First-principles data

According to r²SCAN+rVV10, Na2Au (I4/mcm) has a bulk modulus of 28 GPa.
According to r²SCAN+D4, monoclinic antimony(III) telluride (Sb2Te3) (C2/m) has an energy of formation of -0.1 eV/atom. In experiments on Sb2Te3 (R-3m), the formation enthalpy is -59.05 kJ/mol (powder, 298 K, EMF with glycerol electrolyte).
According to r²SCAN, the (013) surface plane of orthorhombic Re2P (Pnma) has a work function of 4.7 eV.
At the r²SCAN level, cubic Cd3S2Cl2 (I213) shows a net moment of 0.0 μB/atom.